DFT results

| Crystal | Symmetry | System | Theory | Remark | Result | experiment |
|---|---|---|---|---|---|---|
| Mg₆AlSn | P6̄m2 | Cd(Mg) defect (site 2 of 2), on 1 of 18 sublattice sites | SevenNet-0 (machine-learned potential) | - | energy of substitution 0.0 eV | - |
| Cd₃SSe₂ | P3m1 | neutral V(Cd) defect (site 3 of 6), 36-site supercell, all Δμ = 0 relative to the elemental phases | WC | doubtful: it includes the strain energy of another functional's geometry | E_f 3.9 eV | - |
| Ta2O5 | Pmmn | (010) surface, 6.5 Å film | MACE-MPA-0 (machine-learned potential) | - | specific surface energy 0.7 J/m^2 | - |
| Zr₂IrAuSn₂ | R3m | (112̄0) slab, 9.0 Å thick | DFT (PBEsol) | - | specific surface energy 1.9 J/m^2 | - |
| AlGaZnO₄ | R3m | N(O) defect (next to 3 Ga), 6.25% N substitution | DFT (PBE) | - | total magnetization of the cell 1 μ_B; largest local magnetic moment (spin contribution) 0.494 μ_B | - |
| LaCo₂GeSi | I4mm | (1 0 0) slab, 8.0 Å thick | DFT (PBE) | - | average nearest-neighbour interatomic distance 2.393 angstrom; film thickness (nucleus to nucleus) 6.406 angstrom; closest atom–atom distance 2.196 angstrom | - |
| C16 Zr2Ni | I4/mcm | - | r2SCAN meta-GGA | - | cell parameter a 6.469 angstrom; unit-cell parameter c 5.244 angstrom; calculated density 7.298 g/cm³; average nearest-neighbour interatomic distance 2.708 angstrom; closest atom–atom distance 2.622 angstrom | a = 6.487, c = 5.266 Å (diffraction), density 7.234 g/cm³ (single crystal, 293 K) |
| MoGeSi | Cmcm | - | SevenNet-0 (machine-learned potential) | without LO-TO splitting | highest Γ-point phonon frequency 330 1/cm | - |
| NbWTe4 | P-6m2 | neutral W vacancy, 24-atom cell | rev-vdW-DF2 | - | average outward movement of the atoms coordinating the defect site -0.071 angstrom; maximum host-atom displacement Δr_max 0.154 angstrom | - |
| WSiC₂ | P3m1 | Cr(W) defect (site 1 of 2), on 1 of 8 sublattice sites | SevenNet-l3i5 (machine-learned potential) | - | energy of substitution 0.4 eV | - |
| In3Al3P3Sb2As | P31m | - | LAK | - | electron effective mass m* 0.17 m_e | - |
| orthorhombic CsPbBr3 | Pnma | - | PBEsol+D3(BJ) | - | calculated smallest direct gap 2.825 eV | - |
| TaAs | I41md | (110) surface, 4.9 Å film | PW91 | - | E_vac − E_F 4.6 eV | - |
| InGa₂Al₃P₆ | Cm | Sn(Ga) defect, on 1 of 6 sublattice sites | DFT (PBEsol) | doubtful | energy of substitution 1.6 eV | - |
| CsMn2P2 | I4/mmm | (101) surface, 11.1 Å film | DFT (PBEsol) | - | electronic density of states near the Fermi level (within about 0.2 eV) 0.587 states/eV per atom; near-E_F spin polarization -48.88 %; largest local magnetic moment (spin contribution) 2.984 μ_B | - |
| InAl2P3 | P3m1 | neutral Al-on-P antisite (next to 1 Al and 3 In), 24-atom cell, from the pure elements | DFT (PBE) | doubtful | E_f 2.7 eV | - |